DFT results

| compound | space group | system | theory | remark | theoretical bandgap energy [eV] | expt. |
|---|---|---|---|---|---|---|
| Zr2NbAu | P4/mmm | (110) surface, 4.8 Å film | HSE03 | - | 0.00 | - |
| Co4Fe | I4/m | - | HSE06 | - | 0.00 | - |
| Re2SSe3 | P-1 | 2D sheet, 3L | HISS | - | 2.00 | - |
| NiBa2F6 | - | (0001) thin film, around 9 Å in thickness, indices relative to the ordered structure's axes | HSE06 | - | 5.92 | - |
| SnTl2HgI4 | C2/m | (0 1 0) face, 7.0 Å thick | HSE06 | - | 2.18 | - |
| ZnNiPtTi | I-4m2 | (1 0 0) face, 5.7 Å thick | HSE06 | - | 0.00 | - |
| CuAuV4C2 | P-6m2 | (11-20) face, 4.3 Å thick | r²SCAN | - | 0.00 | - |
| HfZrVS6 | R3 | sheet, 1 layer | HSE06+D3(BJ) | doubtful | 0.81 | - |
| copper(III) fluoride | C2/m | 2D sheet, 2L | r2SCAN+D4 | - | 1.71 | - |
| Ti2Se | C2/m | (1 1 0) face, 9.8 Å thick | HSE06 | - | 0.00 | - |
| MoW2TaN4 | P-6m2 | - | PBEsol | - | 0.00 | - |
| FePt4Zn | P4/mmm | (110) surface, 5.8 Å film | HSE03 | - | 0.00 | - |
| InNi2Mg | P6_3/mmc | (10-10) face, 7.4 Å thick | HSEsol | - | 0.00 | - |
| Al2Mg2S2Se3 | P-3m1 | - | rVV10 | - | 1.13 | - |
| ZrSnO4 | C2/c | (001) surface, 3.8 Å film | HSE06 | - | 4.32 | - |
| In2NiPt3La2 | P3m1 | (11-20) face, 6.9 Å thick | r2SCAN+rVV10 | - | 0.00 | - |
| ScAuAg | I4mm | (110) surface, 9.9 Å film | HSE06 | - | 0.00 | - |
| Cd4MgS3Te2 | I-4m2 | (1 0 0) face, 8.6 Å thick | AM05 | - | 1.53 | - |
| MnCrV4 | P4/mmm | - | HSE12s | - | 0.00 | - |
| tetragonal LaOBiS2 | - | - | MN15 | - | 3.06 | band gap 1.0 eV (tetragonal layered, CeOBiS2 type, powder, diffuse reflectance) |
| Ga3In5Te2Se4S2 | Pm | - | GW (G0W0@r2SCAN) | - | 1.63 | - |
| Y6PSe3S2 | C2/m | - | HSE06 | - | 0.00 | - |
| Sn2V | P6_222 | (0001) face, 7.3 Å thick | HSE06 | - | 0.00 | - |
| GaTaHf | Ima2 | - | r2SCAN+SOC | - | 0.00 | - |